First-principles data

Formula, Symmetry, System, Method, Remark, Result, lab value
Sr₆ZnGa, #65, -, BEEF-vdW, -, density of electronic states g(E) within roughly 0.2 eV on either side of the Fermi level 0.864 states/eV per atom, -
MgRhF6, R-3, -, SevenNet-0 (machine-learned potential), -, volume 13.4 Å³ per atom, -
YInCu₂Te₄, #10, -, r2SCAN, -, E_form -0.62 eV per atom, -
RuFe2ZnC, P4/mmm, at 15 GPa, PBEsol+DMFT, -, maximum dynamically screened moment of a d shell in the paramagnetic state 1.177 Bohr magnetons; largest instantaneous d-electron local moment 1.975 Bohr magnetons; ratio of the quasiparticle effective mass to the band mass 3.121, -
1T-HfSe₂, #164, +3% uniaxial strain along [1-100], B1WC, -, calculated minimum vertical band gap 2.079 eV, "unstrained HfSe2 (1T, P-3m1): smallest direct gap 2.02 eV (reflectivity)"
Nb3Co3Pt2, Pmm2, on the lattice of Mo3Co3Pt2, EV93, -, density of electronic states g(E) within roughly 0.2 eV on either side of the Fermi level 0.888 states/eV per atom; spin polarization near E_F -15.99 %; maximum local spin moment 1.544 Bohr magnetons, -
Rh5CuAl6, Cmmm, -, SevenNet-l3i5 (machine-learned potential), without LO-TO splitting, ω_max(Γ) 375 cm^-1, -
MgCd₃S₃Se, #69, -, PBEsol, -, volume 19.9 Å³ per atom, -